Simulation summary

Calculations on Cd₂TlPN₄ (Pmn2₁) with r²SCAN+rVV10 yield a calculated band gap of 0.00 eV. With HSE06, we obtain for Cd₃Ga₃As₃SeS₂ (Cm) (keeping the Cd₃Ga₃Sb₃SeS₂ lattice) a calculated band gap of 0.48 eV. Calculations on scandium trichloride (Pm3̄m) with HSE06 yield a calculated band gap of 4.05 eV. Calculations on 4H-carborundum ([112̄0] axis strained uniaxially by +1.6%) with HSE06 yield a calculated band gap of 3.08 eV. Experiment gives unstrained SiC (4H, P63mc) a band gap of 3.2 eV (scanning tunnelling spectroscopy). Calculations on GaAl₂B₂Sb₅ (R3m) with sX-LDA yield a calculated band gap of 0.00 eV. Calculations on ZrTiVS₆ (Cm) (keeping the ZrTiSnS₆ lattice) with HSE06+D3(BJ) yield a calculated band gap of 0.67 eV. With QSGW, we obtain for NaInTiF₆ (P312) a calculated band gap of 6.73 eV. With HSE06, we obtain for orthorhombic lanthanum indium oxide (Pnma) (uniaxial [100] strain of -2.25%, laterally clamped) a calculated band gap of 4.51 eV. With PBEsol, we obtain for Ta₄CoSi (I422) ([110] axis strained uniaxially by +1.6%) a calculated band gap of 0.00 eV. With evGW0@r²SCAN, we obtain for magnesium carbonate (P321) a calculated band gap of 8.93 eV. With HSEsol, we obtain for CdSn₄Te₅ (I4/mmm) a calculated band gap of 0.00 eV. Calculations on NaAgF₆ (R3̄) ([11̄00] axis strained uniaxially by -1%) with M05-2X yield a calculated band gap of 7.26 eV. Calculations on B₃P₂Sb (P3m1) with SCAN yield a calculated band gap of 0.45 eV. With LDA, we obtain for Au₃Cu₂In (P6̄m2) a calculated band gap of 0.00 eV. With HSE06, we obtain for CsHgInI₆ (P312) a calculated band gap of 2.56 eV. With HISS+SOC, we obtain for YCuSn (P6₃mc) (keeping the YAuSn lattice) a calculated band gap of 0.00 eV.